Computed values

CaZn3O4 (Amm2) was studied in rigid-ion Morse (force field) (remark: without LO-TO splitting), where its highest Γ-point phonon frequency equals 714 cm⁻¹. Within PET-OMat-S (machine-learned potential), TiNi2Zn (Pmmm) (remark: without LO-TO splitting) is found to have a highest Γ-point phonon frequency of 290 cm⁻¹. Y6ScGaN8 (P2/m) was studied in PET-MAD-S 1.6 (machine-learned potential) (remark: without LO-TO splitting), where its highest Γ-point phonon frequency equals 595 cm⁻¹. Within rVV10, MoSn4S10 (P-3m1) (remark: without LO-TO splitting) is found to have a highest Γ-point phonon frequency of 346 cm⁻¹. Within GGA-PBE, Cd2ZnS3 (Imm2) (pressurized to 1.5 GPa) (remark: without LO-TO splitting) is found to have a highest Γ-point phonon frequency of 310 cm⁻¹. Fe2Co3Pt3 (P-4m2) was studied in EAM (force field) (remark: without LO-TO splitting), where its highest Γ-point phonon frequency equals 259 cm⁻¹. MgZn2O3 (P3m1) (biaxially strained by +0.75% in the (0001) plane) was studied in rigid-ion Morse (force field) (remark: without LO-TO splitting), where its highest Γ-point phonon frequency equals 676 cm⁻¹. Within rVV10, AlB2N3 (Fmm2) (pressurized to 1 GPa) (remark: without LO-TO splitting) is found to have a highest Γ-point phonon frequency of 1178 cm⁻¹. 2H-silver aluminate (biaxially strained by +3% in the (0001) plane) was studied in GGA-PBEsol (remark: without LO-TO splitting), where its highest Γ-point phonon frequency equals 746 cm⁻¹. As measured, unstrained AgAlO2 (3-layer polytype, R-3m) has a highest zone-centre phonon of 711 cm⁻¹ (powder, Raman). CaTiO3 (calcium titanate) (Pm-3m) (lattice parameters set to SrTiO3 values) was studied in GGA-PBEsol (remark: without LO-TO splitting), where its highest Γ-point phonon frequency equals 538 cm⁻¹. LiCoOSe (R3m) (at 4.5 GPa) was studied in PET-OMat-S (machine-learned potential) (remark: without LO-TO splitting), where its highest Γ-point phonon frequency equals 417 cm⁻¹. Hg2SeTe (R3m) was studied in PBE+D4 (remark: without LO-TO splitting), where its highest Γ-point phonon frequency equals 158 cm⁻¹. Within AM05, CsCl-type InRh (Pm-3m) (remark: without LO-TO splitting) is found to have a highest Γ-point phonon frequency of 181 cm⁻¹. Within GGA-PBEsol, RbCl (Fm-3m) (on the lattice of KCl) (remark: without LO-TO splitting) is found to have a highest Γ-point phonon frequency of 156 cm⁻¹. In the lab, RbCl (Fm-3m) shows a highest zone-centre phonon of 118 cm⁻¹ (film, far-infrared transmission). Within GGA-PBEsol, cubic cesium silver indium chloride ([111] axis strained by +2%, remaining dimensions unchanged) (remark: without LO-TO splitting) is found to have a highest Γ-point phonon frequency of 267 cm⁻¹. When unstrained Cs2AgInCl6 (Fm-3m) is measured, the highest zone-centre phonon is 298 cm⁻¹ (powder, Raman spectroscopy). CdCu3S3Se (Amm2) was studied in GGA-PBE (remark: without LO-TO splitting), where its highest Γ-point phonon frequency equals 291 cm⁻¹. Within MACE-MPA-0 (machine-learned potential), In3GaAl2Sb6 (P-4m2) (+2% biaxial strain parallel to (001), zero out-of-plane strain) (remark: without LO-TO splitting) is found to have a highest Γ-point phonon frequency of 268 cm⁻¹. ZrN (zirconium nitride) (Fm-3m) (lattice parameters set to TiN values) was studied in GGA-PBEsol (remark: without LO-TO splitting), where its highest Γ-point phonon frequency equals 739 cm⁻¹. Ga4TeSeS2 (P3m1) (+1% [1-100] uniaxial strain) was studied in PBE+D3(BJ) (remark: without LO-TO splitting), where its highest Γ-point phonon frequency equals 330 cm⁻¹. A two-dimensional crystal of Ga2SeS was studied in PBEsol+D3(BJ)-ATM+SOC (remark: without LO-TO splitting), where its highest Γ-point phonon frequency equals 344 cm⁻¹. Within r2SCAN meta-GGA, a two-dimensional crystal of In3GaSe3S (remark: without LO-TO splitting) is found to have a highest Γ-point phonon frequency of 299 cm⁻¹. CdMgCl4 (C2/m) was studied in PET-OMAD-S+D3(BJ) (machine-learned potential) (remark: without LO-TO splitting), where its highest Γ-point phonon frequency equals 304 cm⁻¹. A two-dimensional crystal of ZrSnS4 (ε_yy = +3%, other strain components zero, y in-plane and ⊥ shortest lattice vector) was studied in GGA-PBEsol (remark: without LO-TO splitting), where its highest Γ-point phonon frequency equals 337 cm⁻¹. Fe2CoPd (P4/mmm) (biaxially strained by -4.5% in the (001) plane) was studied in PET-OMat-S (machine-learned potential) (remark: without LO-TO splitting), where its highest Γ-point phonon frequency equals 246 cm⁻¹.